Relaxed structures from a DFT study of Au on Ge's site in GeO2 (P3121)

They can include metastable forms and reference structures, such as a clean host or a free molecule. Learned potentials proposed many of the starting structures, and made any amorphous part.

A periodic cell (AuGe23O48, charge +4, net moment 3 μB), relaxed in HSE06 with forces of up to 0.71 eV/Å left:
72
Lattice="-4.9875 -8.6387 0 -9.9751 0 0 0 0 -11.3487" pbc="T T T"
O -6.475 -0.261 -11.328
O -1.784 -0.408 -10.874
O -9.385 -4.814 -10.755
O -4.193 -4.535 -10.817
O -9.101 -7.612 -10.04
O -6.25 -2.8 -10.03
O -11.169 -2.878 -9.892
Au -10.981 -8.407 -9.585
Ge -5.303 -4.19 -9.512
Ge -2.734 -0.084 -9.468
Ge -10.286 -4.268 -9.373
O -8.709 -1.253 -9.301
O -6.311 -5.532 -9.064
O -8.247 -0.191 -9.027
O -3.798 -1.327 -8.918
O -11.343 -5.555 -8.815
O -6.831 -8.081 -8.145
O -9.156 -3.987 -8.079
O -4.361 -3.897 -8.082
O -11.072 -8.14 -7.719
Ge -6.1 -6.566 -7.683
Ge -3.682 -2.409 -7.535
Ge -11.062 -6.374 -7.312
O -4.447 -6.819 -7.2
O -2.031 -2.629 -7.054
O -9.373 -6.569 -6.994
O -6.993 -2.909 -6.696
Ge -8.673 -3.227 -6.627
O -6.827 -5.95 -6.198
O -9.543 -1.819 -6.162
O -4.507 -1.684 -6.19
O -12.063 -5.916 -6.026
Ge -3.77 -6.265 -5.692
Ge -1.244 -1.916 -5.679
Ge -8.417 -6.213 -5.604
Ge -6.07 -1.973 -5.52
O -9.046 -4.501 -5.246
O -6.829 -0.45 -5.208
O -1.794 -0.347 -5.221
O -4.352 -4.749 -5.065
O -13.94 -7.407 -4.401
O -8.687 -7.236 -4.25
O -11.337 -3.013 -4.315
O -6.088 -2.885 -4.024
Ge -7.881 -0.032 -3.884
Ge -10.235 -4.226 -3.796
Ge -2.746 -0.002 -3.811
Ge -5.323 -4.389 -3.692
O -11.052 -5.716 -3.556
O -3.707 -1.398 -3.372
O -8.819 -1.392 -3.343
O -6.468 -5.546 -3.122
O -11.909 -8.18 -2.52
O -6.795 -8.292 -2.389
O -9.253 -3.937 -2.414
O -4.133 -4.068 -2.269
Ge -11.187 -6.677 -2.104
Ge -3.483 -2.356 -1.956
Ge -8.632 -2.38 -1.929
Ge -6.329 -6.729 -1.824
O -6.985 -2.712 -1.462
O -9.641 -7.004 -1.39
O -4.65 -6.749 -1.367
O -1.889 -2.675 -1.384
O -12.066 -5.735 -0.907
Ge -3.763 -5.355 -0.897
O -4.383 -1.799 -0.604
O -9.418 -1.715 -0.523
O -7.176 -6.219 -0.387
Ge -6.06 -1.989 -0.218
Ge -8.855 -6.318 -0.026
Ge -11.058 -1.939 -0.012

A periodic cell (AuGe23O48, charge +5), relaxed in DD-RSH-CAM with forces of up to 0.76 eV/Å left:
72
Lattice="-4.9875 -8.6387 0 -9.9751 0 0 0 0 -11.3487" pbc="T T T"
Ge -8.829 -6.272 -11.285
Ge -1.094 -1.878 -11.318
O -4.782 -4.339 -11.049
O -1.734 -0.368 -10.792
O -9.22 -4.786 -10.583
O -8.191 -1.514 -10.192
O -9.033 -7.655 -10.095
Au -10.862 -8.571 -9.952
O -11.085 -2.865 -9.927
O -6.285 -2.949 -9.737
O -7.828 -0.533 -9.697
Ge -2.724 -0.071 -9.426
Ge -10.214 -4.198 -9.301
Ge -5.326 -4.31 -9.211
O -3.721 -1.386 -8.964
O -6.192 -5.714 -8.922
O -11.3 -5.416 -8.808
O -11.33 -8.106 -8.186
O -4.141 -3.936 -8.085
O -9.112 -3.752 -8.061
O -6.924 -8.139 -8.038
Ge -6.158 -6.708 -7.492
Ge -11.108 -6.539 -7.517
Ge -3.615 -2.375 -7.543
O -4.544 -6.928 -7.023
O -9.452 -6.57 -7.048
O -2.008 -2.53 -6.996
Ge -8.724 -3.109 -6.556
O -7.055 -2.829 -6.551
O -4.526 -1.729 -6.255
O -12.04 -6.126 -6.158
O -6.964 -5.936 -6.17
O -9.585 -1.762 -5.994
Ge -8.583 -6.146 -5.671
Ge -13.65 -6.39 -5.643
Ge -1.286 -1.827 -5.611
Ge -6.039 -1.91 -5.49
O -9.174 -4.451 -5.274
O -1.912 -0.304 -5.165
O -4.231 -4.877 -4.991
O -6.615 -0.379 -5.017
O -13.833 -7.495 -4.347
O -8.763 -7.105 -4.268
O -11.386 -2.91 -4.258
O -5.94 -2.866 -4.045
Ge -7.821 -8.468 -3.81
Ge -5.291 -4.396 -3.772
Ge -10.316 -4.171 -3.848
Ge -12.704 -8.632 -3.749
O -11.176 -5.597 -3.498
O -8.468 -1.46 -3.263
O -3.845 -1.145 -3.249
O -6.428 -5.471 -3.115
O -9.375 -3.901 -2.455
O -6.862 -8.16 -2.419
O -11.977 -7.973 -2.338
O -4.216 -3.894 -2.247
Ge -11.253 -6.471 -2.018
Ge -3.575 -2.209 -1.991
Ge -8.607 -2.471 -1.914
Ge -6.356 -6.643 -1.838
O -4.692 -6.602 -1.376
O -7.098 -3.115 -1.295
O -9.773 -6.807 -1.241
O -2.15 -2.554 -1.18
Ge -3.856 -5.198 -0.966
O -12.185 -5.516 -0.857
O -9.508 -1.687 -0.669
O -4.667 -1.801 -0.503
O -7.2 -6.163 -0.423
O -5.727 -0.836 -0.419
Ge -5.991 -2.946 -0.067

A periodic cell (AuGe23O48, charge +5), relaxed in DD-RSH-CAM with forces of up to 0.49 eV/Å left:
72
Lattice="-4.9875 -8.6387 0 -9.9751 0 0 0 0 -11.3487" pbc="T T T"
Ge -8.832 -6.263 -11.307
Ge -11.004 -1.907 -11.291
O -4.813 -4.313 -11.053
O -1.702 -0.393 -10.807
O -9.226 -4.786 -10.592
O -9.013 -7.656 -10.121
O -7.881 -0.397 -10.073
Au -10.818 -8.573 -10.038
O -11.07 -2.862 -9.876
O -6.346 -2.863 -9.82
Ge -2.7 -0.076 -9.454
Ge -10.203 -4.215 -9.289
Ge -5.423 -4.234 -9.236
O -8.347 -1.062 -9.237
O -3.716 -1.372 -8.983
O -6.291 -5.632 -8.917
O -11.298 -5.433 -8.814
O -11.329 -8.126 -8.282
O -6.912 -8.112 -8.076
O -4.233 -3.886 -8.106
O -9.098 -3.844 -8.028
Ge -3.644 -2.354 -7.555
Ge -6.192 -6.663 -7.515
Ge -11.111 -6.581 -7.548
O -4.571 -6.891 -7.067
O -9.471 -6.643 -7.034
O -2.044 -2.549 -6.998
Ge -8.719 -3.162 -6.537
O -7.053 -2.864 -6.525
O -4.554 -1.681 -6.279
O -12.053 -6.208 -6.185
O -6.995 -5.946 -6.163
O -9.595 -1.806 -6.018
Ge -13.669 -6.41 -5.671
Ge -8.611 -6.185 -5.663
Ge -1.295 -1.851 -5.625
Ge -6.043 -1.919 -5.481
O -9.193 -4.486 -5.263
O -1.889 -0.312 -5.189
O -4.215 -4.889 -5.007
O -6.653 -0.404 -5.001
O -13.869 -7.514 -4.375
O -8.761 -7.138 -4.254
O -11.394 -2.922 -4.258
O -5.893 -2.868 -4.041
Ge -7.791 -8.49 -3.822
Ge -5.257 -4.404 -3.774
Ge -10.322 -4.178 -3.828
Ge -7.758 -0.003 -3.742
O -11.196 -5.597 -3.486
O -3.776 -1.197 -3.273
O -8.54 -1.445 -3.232
O -6.395 -5.476 -3.114
O -9.36 -3.912 -2.451
O -6.834 -8.173 -2.433
O -12.014 -7.973 -2.334
O -4.164 -3.917 -2.248
Ge -11.281 -6.476 -2.01
Ge -3.474 -2.247 -2.01
Ge -8.595 -2.483 -1.893
Ge -6.344 -6.655 -1.845
O -7.032 -3.095 -1.384
O -4.692 -6.617 -1.344
O -9.796 -6.809 -1.242
O -2.041 -2.575 -1.203
Ge -3.869 -5.206 -0.937
O -12.197 -5.53 -0.828
O -9.407 -1.788 -0.55
O -4.549 -1.809 -0.528
O -5.626 -0.85 -0.5
O -7.206 -6.177 -0.44
Ge -5.963 -2.878 -0.132

A periodic cell (AuGe23O48, charge +3, net moment 2 μB), relaxed in DD-RSH-CAM with forces of up to 0.48 eV/Å left:
72
Lattice="-4.9875 -8.6387 0 -9.9751 0 0 0 0 -11.3487" pbc="T T T"
Ge -8.732 -6.33 -11.337
Ge -11.037 -1.991 -11.317
O -4.143 -4.626 -10.838
O -1.754 -0.497 -10.826
O -9.308 -4.836 -10.747
O -8.891 -7.498 -10.061
O -6.201 -2.889 -10.106
O -11.119 -2.974 -9.904
Ge -5.234 -4.205 -9.565
Au -11.337 -8.521 -9.535
Ge -2.727 -0.006 -9.498
Ge -10.208 -4.32 -9.392
O -8.828 -0.046 -9.441
O -6.196 -5.533 -9.057
O -3.783 -1.211 -8.882
O -11.264 -5.574 -8.818
O -9.248 -0.905 -8.786
O -6.753 -8.068 -8.197
O -4.31 -3.817 -8.172
O -9.163 -4.044 -8.043
Ge -6.086 -6.57 -7.698
O -11.548 -8.094 -7.647
Ge -3.694 -2.34 -7.586
Ge -11.12 -6.373 -7.322
O -4.477 -6.771 -7.123
O -2.091 -2.587 -7.027
O -9.515 -6.761 -6.913
Ge -8.675 -3.305 -6.607
O -7.023 -2.961 -6.594
O -6.94 -5.973 -6.303
O -4.582 -1.692 -6.262
O -12.09 -5.813 -6.069
O -9.569 -1.956 -6.098
Ge -8.473 -6.286 -5.655
Ge -3.742 -6.234 -5.667
Ge -1.262 -1.974 -5.666
Ge -6.076 -1.996 -5.507
O -9.074 -4.585 -5.286
O -1.762 -0.422 -5.171
O -6.83 -0.512 -5.146
O -4.36 -4.765 -5.037
O -13.824 -7.39 -4.412
O -8.607 -7.275 -4.283
O -11.327 -3.091 -4.345
O -5.976 -2.855 -4.012
Ge -10.199 -4.251 -3.825
Ge -7.816 -0.006 -3.834
Ge -2.688 -0.007 -3.791
Ge -5.271 -4.355 -3.667
O -10.94 -5.743 -3.542
O -3.614 -1.384 -3.312
O -6.401 -5.515 -3.152
O -8.778 -1.291 -3.234
O -11.797 -8.129 -2.553
O -9.211 -3.866 -2.51
O -6.748 -8.221 -2.418
O -4.086 -4.058 -2.277
Ge -11.083 -6.665 -2.081
Ge -6.279 -6.678 -1.866
Ge -8.604 -2.367 -1.908
Ge -3.457 -2.356 -1.922
O -4.606 -6.685 -1.462
O -6.983 -2.722 -1.469
O -9.561 -6.917 -1.365
O -1.892 -2.665 -1.338
O -12.032 -5.714 -0.985
Ge -3.705 -5.345 -0.944
O -4.406 -1.889 -0.613
O -7.101 -6.138 -0.473
O -9.423 -1.812 -0.504
Ge -6.079 -1.978 -0.228
O -6.538 -0.348 -0.004

A periodic cell (AuGe23O48, charge +2, net moment 3 μB), relaxed in DD-RSH-CAM with forces of up to 0.14 eV/Å left:
72
Lattice="-4.9875 -8.6387 0 -9.9751 0 0 0 0 -11.3487" pbc="T T T"
Ge -8.66 -6.266 -11.329
Ge -11.048 -1.994 -11.291
O -6.639 -0.422 -11.309
O -9.302 -4.788 -10.767
O -4.074 -4.619 -10.841
O -1.728 -0.485 -10.803
O -6.242 -3.044 -10.143
O -8.708 -7.363 -10.02
O -11.172 -3.03 -9.928
Ge -5.195 -4.27 -9.567
Au -11.662 -8.601 -9.501
Ge -7.685 -8.617 -9.467
Ge -10.218 -4.346 -9.387
O -9.382 -0.011 -9.264
O -6.094 -5.64 -9.066
O -3.719 -1.246 -8.937
O -11.244 -5.586 -8.813
O -9.539 -1.05 -8.76
O -4.319 -3.814 -8.166
O -6.786 -8.095 -8.091
O -9.124 -3.975 -8.096
O -11.676 -8.175 -7.68
Ge -6.062 -6.605 -7.647
Ge -3.68 -2.329 -7.615
Ge -11.133 -6.578 -7.412
O -9.48 -6.776 -6.975
O -4.476 -6.801 -7.036
O -2.081 -2.573 -7.035
Ge -8.68 -3.278 -6.632
O -7.029 -2.927 -6.609
O -6.945 -5.929 -6.307
O -4.546 -1.7 -6.265
O -11.997 -5.861 -6.121
O -9.569 -1.955 -6.049
Ge -8.494 -6.284 -5.706
Ge -3.629 -6.231 -5.66
Ge -1.271 -1.972 -5.663
Ge -6.062 -1.967 -5.539
O -9.078 -4.575 -5.322
O -6.784 -0.494 -5.1
O -1.758 -0.422 -5.147
O -4.232 -4.739 -5.04
O -13.731 -7.331 -4.348
O -8.601 -7.244 -4.301
O -11.355 -3.096 -4.347
O -5.952 -2.865 -4.058
Ge -10.199 -4.252 -3.878
Ge -12.747 -8.621 -3.79
Ge -7.686 -8.615 -3.787
Ge -5.207 -4.345 -3.715
O -10.915 -5.748 -3.551
O -3.636 -1.34 -3.289
O -6.326 -5.529 -3.234
O -8.764 -1.236 -3.192
O -9.219 -3.847 -2.559
O -11.715 -8.129 -2.517
O -6.751 -8.181 -2.419
O -4.076 -4.031 -2.275
Ge -11.024 -6.645 -2.072
Ge -6.24 -6.638 -1.904
Ge -8.614 -2.368 -1.91
Ge -3.493 -2.316 -1.898
O -4.574 -6.674 -1.47
O -6.998 -2.743 -1.478
O -9.511 -6.898 -1.337
O -1.923 -2.615 -1.328
O -11.996 -5.677 -1.014
Ge -3.672 -5.331 -0.961
O -7.062 -6.007 -0.552
O -4.465 -1.861 -0.604
O -9.437 -1.836 -0.501
Ge -6.125 -2.038 -0.185

A periodic cell (AuGe23O48, charge +1), relaxed in DD-RSH-CAM with forces of up to 0.39 eV/Å left:
72
Lattice="-4.9875 -8.6387 0 -9.9751 0 0 0 0 -11.3487" pbc="T T T"
Ge -8.837 -6.365 -11.31
Ge -1.139 -1.966 -11.305
O -6.712 -0.351 -11.29
O -4.262 -4.626 -10.839
O -1.825 -0.47 -10.802
O -9.348 -4.854 -10.724
O -6.241 -2.899 -10.067
O -8.997 -7.547 -10.034
O -11.228 -3.023 -9.959
Ge -5.263 -4.186 -9.502
Ge -7.748 -8.618 -9.446
Au -11.471 -8.509 -9.444
Ge -10.256 -4.307 -9.368
O -8.651 -1.462 -9.069
O -8.336 -0.145 -9.066
O -6.236 -5.486 -8.95
O -3.743 -1.232 -8.829
O -11.235 -5.566 -8.747
O -6.754 -8.028 -8.183
O -4.258 -3.814 -8.163
O -9.201 -3.829 -8.1
O -11.324 -8.146 -7.573
Ge -6.065 -6.559 -7.612
Ge -8.546 -2.355 -7.545
Ge -3.603 -2.362 -7.544
Ge -10.986 -6.509 -7.311
O -4.422 -6.736 -7.15
O -1.975 -2.599 -7.065
O -9.31 -6.472 -6.972
O -6.957 -2.604 -6.958
O -9.463 -1.668 -6.271
O -4.446 -1.803 -6.154
O -6.79 -6.033 -6.132
O -11.973 -5.896 -6.048
Ge -13.599 -6.297 -5.694
Ge -11.058 -1.991 -5.727
Ge -8.406 -6.166 -5.57
Ge -6.062 -1.973 -5.626
O -1.721 -0.498 -5.179
O -4.242 -4.852 -4.979
O -6.704 -0.51 -5.048
O -8.916 -4.664 -4.928
O -13.822 -7.486 -4.474
O -8.656 -7.392 -4.377
O -11.148 -3.075 -4.403
O -6.099 -3.003 -4.222
Ge -2.73 -0.089 -3.868
Ge -10.15 -4.322 -3.785
Ge -7.82 -0.069 -3.833
Ge -5.314 -4.423 -3.747
O -11.124 -5.68 -3.43
O -8.785 -1.365 -3.265
O -3.672 -1.445 -3.336
O -6.452 -5.546 -3.158
O -6.826 -8.263 -2.462
O -11.913 -8.136 -2.493
O -4.202 -4.066 -2.27
O -9.404 -3.879 -2.308
Ge -11.212 -6.664 -2.029
Ge -6.375 -6.726 -1.889
Ge -8.694 -2.384 -1.879
Ge -3.57 -2.367 -1.909
O -4.709 -6.707 -1.448
O -7.071 -2.728 -1.426
O -9.686 -6.942 -1.327
O -2.013 -2.645 -1.3
O -12.162 -5.757 -0.895
Ge -3.825 -5.355 -0.934
O -4.536 -1.843 -0.636
O -7.209 -6.22 -0.486
O -9.532 -1.713 -0.539
Ge -6.198 -1.947 -0.171

A periodic cell (AuGe23O48, charge -1), relaxed in DD-RSH-CAM with forces of up to 0.39 eV/Å left:
72
Lattice="-4.9875 -8.6387 0 -9.9751 0 0 0 0 -11.3487" pbc="T T T"
Ge -8.637 -6.291 -11.344
Ge -11.14 -2.048 -11.332
O -6.279 -0.122 -10.91
O -9.288 -4.814 -10.774
O -1.748 -0.524 -10.81
O -13.973 -8.002 -10.69
O -4.264 -5.044 -10.674
O -6.135 -2.952 -10.106
O -8.632 -7.348 -10.003
O -11.334 -3.148 -10.02
Ge -7.653 -8.638 -9.458
Ge -5.256 -4.297 -9.495
Au -7.603 -0.004 -9.458
Ge -10.244 -4.34 -9.419
O -6.348 -5.485 -8.892
O -3.639 -1.292 -8.915
O -11.13 -5.681 -8.808
O -9.244 -3.596 -8.246
O -8.983 -0.635 -8.217
O -6.737 -8.111 -8.106
O -4.296 -3.826 -8.142
O -11.263 -8.514 -8.008
Ge -10.981 -6.883 -7.556
Ge -6.153 -6.588 -7.583
Ge -3.647 -2.348 -7.573
Ge -8.72 -2.144 -7.468
O -4.502 -6.709 -7.145
O -9.354 -6.822 -7.015
O -2.066 -2.627 -6.957
O -7.092 -2.543 -7.037
O -11.934 -6.274 -6.237
O -6.942 -6.027 -6.154
O -4.537 -1.716 -6.247
O -9.534 -1.975 -5.96
Ge -13.572 -6.32 -5.746
Ge -6.158 -1.941 -5.735
Ge -8.561 -6.233 -5.624
Ge -1.213 -2.058 -5.575
O -9.23 -4.763 -5.066
O -4.136 -4.809 -5.126
O -6.787 -0.489 -5.088
O -1.774 -0.508 -5.106
O -13.793 -7.429 -4.444
O -6.173 -3.042 -4.415
O -8.713 -7.353 -4.331
O -11.307 -3.119 -4.225
Ge -5.192 -4.324 -3.859
Ge -7.785 0 -3.783
Ge -2.74 0.001 -3.786
Ge -10.182 -4.313 -3.706
O -6.317 -5.519 -3.339
O -11.162 -5.596 -3.151
O -3.718 -1.291 -3.245
O -8.803 -1.212 -3.124
O -11.779 -8.148 -2.476
O -6.768 -8.128 -2.463
O -4.242 -3.874 -2.497
O -9.125 -3.83 -2.439
Ge -6.201 -6.581 -1.99
Ge -3.571 -2.404 -1.944
Ge -11.148 -6.696 -1.83
Ge -8.583 -2.319 -1.821
O -4.547 -6.673 -1.605
O -1.954 -2.614 -1.41
O -9.526 -6.923 -1.322
O -6.946 -2.369 -1.327
O -7.055 -6.012 -0.608
O -4.367 -1.804 -0.559
O -12.081 -6.096 -0.527
O -9.489 -1.93 -0.421
Ge -13.709 -6.497 -0.097
Ge -5.991 -1.752 -0.013

A periodic cell (AuGe23O48, charge -2, net moment 1 μB), relaxed in DD-RSH-CAM:
72
Lattice="-4.9875 -8.6387 0 -9.9751 0 0 0 0 -11.3487" pbc="T T T"
Ge -3.727 -6.018 -11.278
Ge -11.034 -2.114 -11.268
O -4.398 -4.424 -11.033
O -9.226 -4.848 -10.744
O -1.586 -0.565 -10.733
O -8.626 -7.407 -10.051
O -6.118 -2.484 -10.123
O -11.208 -3.205 -9.951
O -4.01 -6.689 -9.764
Ge -5.296 -3.925 -9.647
Ge -7.554 -8.588 -9.465
Ge -10.221 -4.504 -9.38
Au -13.629 -8.559 -9.279
O -6.364 -5.14 -9.005
O -8.822 -1.85 -8.971
O -11.232 -5.806 -8.948
O -3.51 -1.178 -8.774
O -6.56 -7.886 -8.272
O -4.264 -3.705 -8.275
O -11.913 -8.393 -8.027
O -9.308 -4.223 -7.945
Ge -6.16 -6.3 -7.742
Ge -11.242 -6.908 -7.611
Ge -8.629 -2.681 -7.532
Ge -3.591 -2.333 -7.521
O -4.622 -6.583 -7.06
O -9.613 -7.074 -7.022
O -7.002 -2.857 -6.983
O -2.054 -2.732 -6.876
O -7.166 -5.908 -6.398
O -12.019 -6.113 -6.257
O -4.563 -1.748 -6.233
O -9.456 -2.077 -6.135
Ge -8.698 -6.363 -5.763
Ge -3.649 -6.238 -5.706
Ge -6.177 -2.036 -5.73
Ge -11.05 -2.24 -5.542
O -6.909 -0.571 -5.258
O -4.161 -4.726 -5.072
O -1.543 -0.651 -5.081
O -9.35 -4.982 -5.001
O -8.541 -7.492 -4.472
O -13.818 -7.42 -4.461
O -6.177 -3.013 -4.307
O -11.227 -3.283 -4.192
Ge -7.833 -0.066 -3.902
Ge -5.174 -4.285 -3.762
Ge -2.565 -0.076 -3.832
Ge -10.26 -4.597 -3.576
O -6.169 -5.586 -3.258
O -3.533 -1.379 -3.293
O -8.834 -1.319 -3.267
O -11.2 -5.838 -2.939
O -11.734 -8.31 -2.673
O -6.655 -8.169 -2.469
O -9.135 -3.943 -2.421
O -4.211 -3.853 -2.419
Ge -6.1 -6.647 -1.903
Ge -8.593 -2.393 -1.931
Ge -3.537 -2.373 -1.889
Ge -11.251 -7.094 -1.535
O -6.963 -2.44 -1.404
O -9.526 -7 -1.31
O -4.528 -6.813 -1.266
O -1.97 -2.668 -1.268
O -4.408 -1.577 -0.668
O -7.053 -6.039 -0.615
O -9.47 -1.849 -0.552
O -12.096 -5.965 -0.51
O -11.497 -8.49 -0.181
Ge -6.081 -1.494 -0.223
Ge -8.64 -6.325 -0.032

A periodic cell (AuGe23O48, charge -3), relaxed in DD-RSH-CAM with forces of up to 0.17 eV/Å left:
72
Lattice="-4.9875 -8.6387 0 -9.9751 0 0 0 0 -11.3487" pbc="T T T"
Ge -8.495 -6.451 -11.261
Ge -3.736 -6.273 -11.17
Ge -10.932 -1.896 -11.219
O -1.97 -0.483 -11.189
O -4.353 -4.66 -10.897
O -9.185 -4.961 -10.754
O -11.288 -3.299 -10.234
O -6.149 -2.623 -10.138
O -8.252 -7.369 -9.863
O -4.139 -7.142 -9.792
Ge -5.266 -4.01 -9.598
Ge -10.224 -4.415 -9.509
O -10.419 -1 -9.494
Ge -2.121 -0.051 -9.477
O -6.337 -5.187 -8.917
O -3.244 -1.233 -8.852
O -11.205 -5.65 -8.839
Au -8.711 -0.277 -8.834
O -9.223 -3.74 -8.277
O -4.259 -3.678 -8.238
O -11.927 -8.331 -8.126
O -6.603 -7.908 -7.999
Ge -11.245 -6.867 -7.62
Ge -6.195 -6.313 -7.625
Ge -8.607 -2.279 -7.591
Ge -3.498 -2.298 -7.573
O -9.62 -7.031 -7.033
O -4.611 -6.523 -6.99
O -7.009 -2.706 -7.029
O -2.05 -2.842 -6.821
O -7.198 -5.824 -6.304
O -4.514 -1.653 -6.325
O -11.999 -6.177 -6.211
O -9.453 -2.094 -6.076
Ge -6.104 -1.981 -5.77
Ge -8.728 -6.36 -5.733
Ge -3.625 -6.225 -5.643
Ge -11.052 -2.287 -5.515
O -6.873 -0.539 -5.252
O -1.594 -0.699 -5.101
O -9.449 -5.019 -4.97
O -4.059 -4.69 -5.032
O -8.578 -7.519 -4.477
O -13.764 -7.411 -4.4
O -6.057 -2.968 -4.356
O -11.23 -3.292 -4.135
Ge -7.754 -0.051 -3.854
Ge -2.566 -0.076 -3.838
Ge -5.062 -4.211 -3.723
Ge -10.258 -4.594 -3.491
O -6.07 -5.504 -3.235
O -8.765 -1.293 -3.223
O -3.54 -1.322 -3.206
O -11.13 -5.825 -2.753
O -11.615 -8.307 -2.657
O -6.56 -8.107 -2.591
O -9.056 -3.929 -2.441
O -4.042 -3.835 -2.415
Ge -6.037 -6.624 -1.923
Ge -8.536 -2.392 -1.901
Ge -3.334 -2.37 -1.843
O -6.878 -2.513 -1.464
Ge -11.16 -7.176 -1.416
O -1.717 -2.563 -1.375
O -4.478 -6.88 -1.287
O -9.442 -7.139 -1.162
O -7.005 -6.011 -0.661
O -4.326 -1.802 -0.583
O -9.305 -1.83 -0.475
O -12.081 -6.159 -0.346
Ge -5.996 -1.634 -0.239
O -6.445 0 -0.166

A periodic cell (AuGe23O48, charge +1, net moment 2 μB), relaxed in DD-RSH-CAM with forces of up to 0.18 eV/Å left:
72
Lattice="-4.9875 -8.6387 0 -9.9751 0 0 0 0 -11.3487" pbc="T T T"
Ge -11.129 -2.051 -11.296
O -7.212 -0.561 -11.173
O -4.219 -4.548 -10.886
O -9.216 -4.822 -10.777
O -1.693 -0.522 -10.734
O -8.728 -7.412 -10.04
O -13.102 -6.809 -10.001
O -6.168 -2.938 -10.01
O -11.171 -3.116 -9.942
Ge -5.178 -4.226 -9.475
Ge -10.17 -4.403 -9.415
Au -7.829 -0.015 -9.441
Ge -2.71 -0.008 -9.449
O -6.106 -5.584 -9
O -8.342 -1.755 -8.983
O -11.161 -5.736 -8.913
O -3.745 -1.238 -8.861
O -6.683 -8.126 -8.165
O -4.21 -3.828 -8.124
O -9.231 -4.042 -8.017
O -12.176 -8.112 -7.717
Ge -6.13 -6.603 -7.604
Ge -11.209 -6.639 -7.452
Ge -8.52 -2.57 -7.47
Ge -3.629 -2.325 -7.532
O -4.553 -6.817 -6.984
O -2.006 -2.533 -7.043
O -9.63 -7.028 -6.931
O -6.953 -2.788 -6.83
O -7.094 -6.009 -6.329
O -9.469 -1.749 -6.299
O -12.062 -5.89 -6.178
O -4.505 -1.745 -6.175
Ge -8.648 -6.322 -5.696
Ge -11.074 -1.936 -5.716
Ge -3.681 -6.232 -5.624
Ge -6.09 -1.995 -5.574
O -9.225 -4.78 -5.217
O -4.295 -4.74 -5.056
O -6.732 -0.475 -5.105
O -1.677 -0.428 -5.139
O -11.19 -3.017 -4.385
O -13.697 -7.351 -4.321
O -8.626 -7.343 -4.314
O -6.182 -2.975 -4.167
Ge -10.215 -4.328 -3.893
Ge -7.719 -0.005 -3.78
Ge -2.649 -0.004 -3.787
Ge -5.226 -4.306 -3.686
O -11.158 -5.676 -3.417
O -6.186 -5.624 -3.173
O -8.717 -1.285 -3.228
O -3.652 -1.289 -3.249
O -9.293 -3.911 -2.509
O -11.735 -8.161 -2.438
O -6.67 -8.215 -2.422
O -4.24 -3.865 -2.343
Ge -11.036 -6.656 -2.023
Ge -8.684 -2.42 -1.938
Ge -3.676 -2.306 -1.868
Ge -6.112 -6.705 -1.849
O -9.475 -6.909 -1.377
O -7.089 -2.762 -1.387
O -4.501 -6.887 -1.22
O -2.128 -2.627 -1.229
O -11.901 -5.812 -0.773
O -9.563 -1.834 -0.587
O -4.67 -1.608 -0.642
O -6.994 -6.104 -0.51
Ge -3.518 -5.918 -0.235
Ge -6.24 -2.027 -0.104
Ge -8.617 -6.316 -0.009

A periodic cell (AuGe23O48, charge +3), relaxed in DD-RSH-CAM with forces of up to 0.15 eV/Å left:
72
Lattice="-4.9875 -8.6387 0 -9.9751 0 0 0 0 -11.3487" pbc="T T T"
Ge -10.947 -1.936 -11.238
O -6.388 -0.236 -11.045
O -9.217 -4.763 -10.797
O -4.086 -4.543 -10.842
O -1.582 -0.426 -10.7
O -8.741 -7.383 -10.085
O -6.138 -2.877 -10.07
Au -7.816 -0.146 -9.858
O -10.967 -2.947 -9.849
Ge -7.73 -8.614 -9.485
Ge -5.185 -4.209 -9.54
Ge -10.153 -4.399 -9.411
O -6.151 -5.557 -9.102
O -11.238 -5.671 -9.026
O -3.662 -1.327 -8.988
O -9.487 -0.129 -8.709
O -11.819 -8.358 -8.283
O -9.79 -1.169 -8.293
O -6.9 -8.033 -8.096
O -4.282 -3.841 -8.132
O -9.135 -4.138 -8.035
Ge -11.242 -6.791 -7.727
Ge -6.232 -6.514 -7.674
Ge -3.655 -2.338 -7.601
O -9.672 -7.033 -7.05
O -4.675 -6.782 -7.022
O -2.077 -2.606 -6.973
Ge -8.653 -3.432 -6.578
O -7.018 -2.999 -6.578
O -12.088 -6.151 -6.384
O -7.22 -5.857 -6.419
O -4.572 -1.657 -6.316
O -9.532 -2.06 -6.055
Ge -8.719 -6.395 -5.799
Ge -3.68 -6.273 -5.726
Ge -6.055 -1.984 -5.551
Ge -1.233 -2 -5.621
O -9.184 -4.668 -5.298
O -6.814 -0.507 -5.162
O -1.682 -0.413 -5.178
O -4.111 -4.739 -5.053
O -13.742 -7.344 -4.385
O -8.665 -7.326 -4.375
O -11.288 -3.051 -4.25
O -5.864 -2.84 -4.057
Ge -12.73 -8.605 -3.821
Ge -7.636 -8.604 -3.836
Ge -10.139 -4.212 -3.773
Ge -5.088 -4.311 -3.731
O -10.927 -5.685 -3.497
O -3.512 -1.369 -3.31
O -6.22 -5.477 -3.238
O -8.724 -1.215 -3.166
O -11.73 -8.11 -2.513
O -6.714 -8.135 -2.469
O -9.131 -3.776 -2.466
O -3.99 -3.981 -2.255
Ge -11.025 -6.631 -2.054
Ge -6.188 -6.607 -1.931
Ge -3.368 -2.284 -1.887
Ge -8.507 -2.281 -1.844
O -9.486 -6.88 -1.383
O -4.533 -6.644 -1.429
O -6.881 -2.522 -1.375
O -1.807 -2.585 -1.257
O -11.974 -5.692 -0.944
Ge -3.639 -5.283 -0.937
O -7.028 -6.01 -0.577
O -4.313 -1.696 -0.613
O -9.292 -1.655 -0.39
Ge -5.931 -1.87 -0.098
Ge -8.631 -6.265 -0.027
